Crystal, Symmetry, Case, experimental value, Method, Remark, Result
Cu2MgSiS4, "I-42m, no. 121", -, "Cu2MgSiS4 (Pmn21): volume 18.83 Å³/atom (293 K, diffraction)", r2SCAN+rVV10, -, atomic volume 18 Å³/atom
orthorhombic magnesium germanium nitride, "Pna21, no. 33", (100) facet, -, r²SCAN, -, ionization energy 5.0 eV
SmFeN, "R-3m, no. 166", -, saturation moment per atom 1.77 μB (low temperature), r²SCAN, 4f moments left out, net spin moment 2.0 μB/atom
CsPOS2, "Immm, no. 71", -, -, r2SCAN+rVV10, -, computed energy band gap 3.4 eV